Computed values

Q: What does r²SCAN+rVV10 give for Bi12 Rh3 Ti1 (#148)?
A: The volume is 29 Å³ per atom.

As measured, CuAlS2 (chalcopyrite, I-42d) has a band gap of 3.6 eV.
Q: What does hybrid DFT (HSE06) give for copper aluminum disulfide (#33)?
A: The calculated band gap is 3.3 eV.

Q: What does r²SCAN+rVV10 give for In2 Se4 Te1 (#2)?
A: The net moment is 0.0 μB per atom.

Task: estimate the DFT-PBEsol result for Ca6 Li1 N6 Ni5 (#10).
Answer: volume 15 Å³ per atom

Q: What does DFT (r2SCAN) give for B3 Fe5 Mn1 (#63)?
A: The energy above competing phases is 21 meV/atom and the states at Fermi level is 0.38 per eV per atom.

Task: estimate the DFT (r2SCAN) result for the (11-20) facet of Ni1 Si1 Ti1 (#189).
Answer: surface energy 2.5 J/m²

Q: What does DFT (r2SCAN) give for Ga2 Mg2 O3 (#12)?
A: The density is 4.71 g/cm³, the energy above competing phases is 63 meV/atom, the cohesive energy is 4.67 eV/atom and the states at Fermi level is 0.05 per eV per atom.

Q: What does r²SCAN+rVV10 give for TiTa2O7 (C2/c)?
A: The density is 7.66 g/cm³, the energy above competing phases is 17 meV/atom and the cohesive energy is 7.34 eV/atom.

In experiments on ZrB2 (P6/mmm), the volume is 10.18 Å³/atom (diffraction).
Task: estimate the DFT (r2SCAN) result for AlB2-type zirconium diboride (#191).
Answer: volume 10 Å³ per atom

Task: estimate the DFT (r2SCAN) result for O6 Ru2 Zr1 (#14).
Answer: energy of formation -2.0 eV per atom

Q: What does DFT (r2SCAN) give for Fe4 Sb4 Ti3 V1 (#215)?
A: The net moment is 0.2 μB per atom.

Q: What does DFT (r2SCAN) give for B28 C3 (#1)?
A: The net moment is 0.0 μB per atom.

Q: What does r²SCAN+U give for Cu2 O6 Se1 (#2)?
A: The net moment is 0.1 μB per atom.

Q: What does DFT (r2SCAN) give for Mn9Fe (C2/m)?
A: The largest atomic moment is 3.83 μB, the magnetisation is 0.00 T and the size of the spin polarisation at Fermi level is 0.00 %.

Task: estimate the DFT (r2SCAN) result for Au2TiSi (Pnma).
Answer: largest atomic moment 0.74 μB, magnetisation 0.00 T, size of the spin polarisation at Fermi level 0.00 % and lead of parallel spins over the best other order -21 meV per magnetic atom

Task: estimate the PBEsol+DMFT at 600 K with a fixed double counting result for Mn3CoSi4 (R3) (double counting: fixed, bands: pbesol, kelvin: 600).
Answer: magnetic ions' share of the states at the poorer edge of the gap by DMFT, taken as 0 if there is no gap or a wide band sets it 0.00 %

Q: What does hybrid DFT (HSE06) give for B3 Be3 Ge1 Mg1 O18 P3 (#188)?
A: The energy of formation is -2.5 eV per atom.

Task: estimate the DFT (r2SCAN) result for Ag1 Cr1 In8 (#221).
Answer: net moment 0.0 μB per atom

Q: What does DFT (r2SCAN) give for GeSi2O2 (P2221) (no spin)?
A: The calculated least direct gap is 0.55 eV.

Task: estimate the DFT (r2SCAN) result for Hf2VN4 (Cmcm).
Answer: energy of formation -1.5 eV per atom

Task: estimate the DFT (r2SCAN) result for Si1 Ta3 (#63).
Answer: volume 17 Å³ per atom

Task: estimate the DFT (r2SCAN) result for the (210) facet of Pd1 Tl1 (#198).
Answer: work function 4.1 eV

Q: What does DFT (r2SCAN) give for Dy2 Ge1 O6 Pd1 (#115)?
A: The volume is 12 Å³ per atom.

Task: estimate the DFT (r2SCAN) result for Al1 Nb1 Zr1 (#25).
Answer: energy of formation -0.4 eV per atom